Formula	Symmetry	Method	Result	experiment
orthorhombic FeB (iron monoboride)	Cmcm, no. 63	PET-OMat-S (machine-learned potential)	mean atomic volume 8.0 Å3/atom	FeB (Pnma): volume 8.23 Å³/atom (300 K, diffraction)
trigonal Cu$_2$SrSb$_2$	P$\bar{3}$m1, no. 164	PBEsol	ρλ figure of merit for c-axis transport 21.69 10⁻¹⁶ Ω m²	-